Calculated properties

rutile-type silicon dioxide | PBE | mean atomic volume: 8 A^3/atom; vs lab value: volume = 7.77 Å³/atom (diffraction)
LaAgOS [P3m1], at 1 GPa | LAK (remark: doubtful: this method may have relaxed the cell to another structure than the given one) | mean atomic volume: 23 A^3/atom; vs lab value: LaAgOS (P4/nmm) at ambient pressure: volume = 18.53 Å³/atom (diffraction)
PbSe (lead(II) selenide) [P63/mmc, hexagonal] | rVV10 | mean atomic volume: 30 A^3/atom; vs lab value: PbSe (Fm-3m): volume = 28.71 Å³/atom (diffraction)
LaBiAl2O6 [P42/mcm, tetragonal] | PBEsol | mean atomic volume: 11 A^3/atom
NiFe [Pm-3m, cubic], at 2.5 GPa | PET-OMat-S (machine-learned potential) | mean atomic volume: 11 A^3/atom; vs lab value: NiFe (P4/mmm) at ambient pressure: volume = 11.49 Å³/atom (diffraction)
AgAsSe2 [R-3m, rhombohedral], at 1.5 GPa | r²SCAN | mean atomic volume: 21 A^3/atom; vs lab value: AgAsSe2 (R-3m) at ambient pressure: volume = 22.54 Å³/atom (diffraction)
HfSnO4 [I41/a, tetragonal] | MS2 | mean atomic volume: 11 A^3/atom
CuInSnO4 [Pmc21, orthorhombic], at 2.5 GPa | r²SCAN | mean atomic volume: 12 A^3/atom
ordered Zr0.5Ti0.5N [P-6m2, hexagonal], -1.5% biaxial strain in the (0001) plane | PET-OMAD-S (machine-learned potential) | mean atomic volume: 10 A^3/atom
CuSn2Sb2 [P-3m1, trigonal], at 2 GPa | PBE | mean atomic volume: 24 A^3/atom
Dy2Ru9Fe3P7 [P-6] | PBE | mean atomic volume: 14 A^3/atom
Ca2FeH6 [Fm-3m] | PBE | mean atomic volume: 10 A^3/atom
Ni6SnO8 [Cc, monoclinic] | PBE+U | mean atomic volume: 18 A^3/atom
ZnCdPb4O6 [Cm, monoclinic] | PBE | mean atomic volume: 22 A^3/atom
AuInI4 [C2/m], at 2 GPa | MACE-MPA-0+D3(BJ) (machine-learned potential) | mean atomic volume: 31 A^3/atom
rock-salt tin monoarsenide | PET-MAD-S 1.6 (machine-learned potential) | mean atomic volume: 24 A^3/atom